Simulation summary

tetragonal CuCr$_2$O$_4$ [I4$_1$/amd] by r²SCANh → net magnetic moment 0.0 μB per atom [experiment: saturation moment per atom 0.071 μB (tetragonal spinel (c/a < 1), approximate)]
Hf$_3$Al$_3$C$_5$ [P6$_3$/mmc] by r2SCAN → net magnetic moment 0.0 μB per atom
Cu2TcI6 [R-3] by r2SCAN → bulk modulus 11 GPa
Mg$_2$Ge$_2$SbP$_3$ [C2] by r2SCAN → volume 24 Å³ per atom
half-Heusler MgCuSb [F-43m] by r²SCAN+rVV10 → formation energy -0.3 eV per atom
TiCrAs [P-62m], compare: mixture by LDA → volume in LDA 13.25 Å³ per atom, formation energy in LDA -0.677 eV per atom, largest moment on an atom in LDA 0.00 μB
YPt$_2$Si [Pnma] by r2SCAN → net magnetic moment 0.0 μB per atom
Sc2Ge2O7 [Fd-3m] by r2SCAN → bulk modulus 235 GPa
Mg$_2$BN$_2$Br [C2/c] by diffusion Monte Carlo on cohesion (with LDA's fixed nodes) → cohesive energy by diffusion Monte Carlo 4.63 eV per atom
CaTa$_2$O$_6$ [Pbcn] by HSE06 → net magnetic moment 0.0 μB per atom
Co3ZnGa2 [P6/mmm] by r2SCAN → density 7.43 g/cm³, energy above competing phases 75 meV/atom, cohesive energy 3.63 eV/atom, states at Fermi level 0.50 per eV per atom
Be$_2$GeSiN$_4$ [Pc] by HSE06 → calculated band gap 6.1 eV
CdAs$_2$ [I4$_1$22] by HSE06 → calculated least direct gap 1.50 eV
HfNb2C3 [P-3m1] by PBEsol+DMFT at 600 K with a fixed double counting, paramagnetic → paramagnet's gap by DMFT 0.0 eV, mass enhancement by DMFT 1.04, electronic heat capacity coefficient γ by DMFT, per formula unit 4.1 mJ/(mol K²), instantaneous local moment by DMFT 1.653 μB, lasting local moment by DMFT 0.07 μB
CaSi$_6$N$_8$ [Imm2] by HSE06 → calculated band gap 4.4 eV
Zn$_2$HfO$_4$ [P4$_3$22] by HSE06 → bulk modulus in HSE06 159 GPa, shear modulus in HSE06 63 GPa, Young's modulus in HSE06 166 GPa
VCoB$_3$ [Cmcm], (151) surface plane, no spin by r2SCAN → surface energy 2.7 J/m²
double perovskite NiMnSc$_2$O$_6$ by r²SCAN+U → largest atomic moment 2.65 μB, magnetisation 0.59 T, lead of parallel spins over the best other order 1 meV per magnetic atom
Mn$_3$Co$_{20}$B$_6$ [Fm-3m] by r2SCAN → bulk modulus 201 GPa
beta-TeI [C2/m] by rev-vdW-DF2 → volume 38 Å³ per atom [experiment: volume 37.97 Å³/atom (diffraction)]
Hf$_2$Mn$_3$Ge [P6$_3$/mmc] by r2SCAN → density 10.23 g/cm³, energy above competing phases 50 meV/atom, cohesive energy 4.74 eV/atom, states at Fermi level 0.47 per eV per atom
K$_2$CoO$_2$ [P2$_1$/c] by r2SCAN → net magnetic moment 0.0 μB per atom
AgCuZnGeTe$_4$ [I-4] by r²SCAN+rVV10 → bulk modulus 53 GPa
CoBe [Pm-3m] by revTPSS → net magnetic moment 0.2 μB per atom
Y$_3$RhGe$_2$ [Pnma] by r2SCAN (remark: the magnetic order is undecided) → net magnetic moment 0.1 μB per atom
LiCdSb [P6$_3$/mmc] by r2SCAN → volume 25 Å³ per atom
Mo6Fe7 [R-3m], (10-14) surface by r2SCAN → surface energy 2.8 J/m²
MnPd$_3$O$_8$ [P2/m] by HSE06 → calculated least direct gap 1.27 eV
YMnSi [P4/nmm] by r2SCAN → density 4.93 g/cm³, energy above competing phases -22 meV/atom, cohesive energy 4.68 eV/atom, states at Fermi level 0.38 per eV per atom
ScFe$_2$Si$_2$ [I4/mmm], (001) surface plane by r2SCAN → surface energy 2.0 J/m²
ordered Rb$_{0.6}$Li$_{0.4}$I [Imm2] by G0W0@r²SCAN → calculated excess of the least direct gap over the band gap by G0W0, before the exciton 0.00 eV
Fe$_8$Ir [I4/mmm], double counting: fixed, kelvin: 600 by r²SCAN+DMFT at 600 K with a fixed double counting, paramagnetic → paramagnet's gap by DMFT 0.0 eV